DFT results

formula  symmetry  method  remark  result  expt.
CrRh₄  R-3m, #166  DFT (r2SCAN)  -  bulk modulus K 243 GPa  -
MnO₆SnV  Pbcn, #60  r2SCAN+U+rVV10  -  volumetric mass density 5.78 g/cc; energy relative to competing phases 41 meV/atom  -
AlO₂Pt₃  R-3m, #166  DFT (r2SCAN)  the magnetic order is undecided  net magnetization 0.07 μB per atom  -
Cu2MnHfS4  Pc  r2SCAN+rVV10  -  theoretical E_g 0.96 eV  -
FeGaMn₂  I4/mmm, #139  DFT (r2SCAN)  -  net magnetization 0.00 μB per atom  saturation moment per atom 0.1775 μB (tetragonal Heusler (D0_22-type), 5 K, magnetometry)
PtTe₅TiY  P1, #1  r2SCAN+rVV10  -  volumetric mass density 6.83 g/cc; energy relative to competing phases 94 meV/atom; cohesive energy per atom 4.37 eV/atom; electronic density of states at the Fermi level N(E_F) 0.34 per eV per atom  -
Rh₃Te₈  P2₁2₁2, #18  DFT (r2SCAN)  -  volume 25.8 Å³/atom  -
CaMoNa₂O₄  Pmn2₁, #31  DFT (r2SCAN)  -  largest atom-resolved magnetic moment 0.93 Bohr magnetons; saturation magnetization 0.00 T; min(E_non-FM) − E_FM -40 meV per magnetic atom  -
Co₃VY  Fm-3m, #225  DFT (r2SCAN)  -  formation energy per atom 0.00 eV/atom  -
Mo₄CH₂ (111)  Pbam, #55  DFT (r2SCAN)  -  surface energy σ 2.47 J m⁻²  -
CrB2  Cmmm  DFT (r2SCAN)  -  theoretical E_g 0.00 eV  CrB2 (P6/mmm): band gap 0 eV (a metal, no gap)
CdMgSi  Pm, #6  DFT (r2SCAN)  -  formation energy per atom -0.03 eV/atom  -